BN (space group P-6m2), sheet, 3 layers by rev-vdW-DF2 (remark: doubtful: two programs disagree under rev-vdW-DF2) → calculated electronic band gap 4.39 eV [expt.: BN (P-6m2): optical gap = 6.15 eV (nanostructure, 1 layer, 4 K, deep-UV reflectance contrast)]
Si₂GeC (space group Pm) by DFT-PBEsol → calculated electronic band gap 0.00 eV